tetragonal BiLuNa<sub>2</sub>S<sub>4</sub> (I-4m2); HSE06 with spin-orbit coupling; calculated band gap 0.42 eV
NaLuW2O8 (I-4); DD-r²SCANH with spin-orbit coupling; calculated band gap 6.38 eV
trigonal CoTeI (P3m1); r²SCAN+rVV10; calculated band gap 0.36 eV
monoclinic Hg<sub>2</sub>TeI<sub>2</sub> (Cc); hybrid DFT (HSE06); calculated band gap 2.24 eV
triclinic TlC<sub>4</sub>O<sub>2</sub>F<sub>2</sub> (P-1); hybrid DFT (HSE06); calculated band gap 3.66 eV
I-WCu<sub>2</sub>Se<sub>4</sub>; hybrid DFT (HSE06); calculated band gap 1.94 eV
NiRuAl2 (Fm-3m); DFT (r2SCAN); calculated band gap 0.00 eV
MoVCr2O8 (Cm, monoclinic); r²SCANh; calculated band gap 1.33 eV
tetragonal V<sub>2</sub>SI<sub>2</sub> (I4mm); r²SCAN+rVV10; calculated band gap 1.12 eV
Ca2PbCl6 (R-3m); DD-RSH-CAM with spin-orbit coupling; calculated band gap 5.19 eV
KAuO2 (C2/m); r²SCAN+rVV10; calculated band gap 1.65 eV
orthorhombic CoOF (Pca2<sub>1</sub>); r²SCAN+rVV10; calculated band gap 0.86 eV
orthorhombic ThCuKS<sub>3</sub> (Cmcm); hybrid DFT (HSE06); calculated band gap 2.96 eV; vs measured: band gap = 2.95 eV (optical measurement)
GaWCl8 (Cmcm); r²SCAN+U+rVV10; calculated band gap 1.41 eV
RbAs3O4Cl2 (P1); r²SCANh; calculated band gap 4.96 eV
K2PdS2 (Immm); hybrid DFT (HSE06); calculated band gap 2.26 eV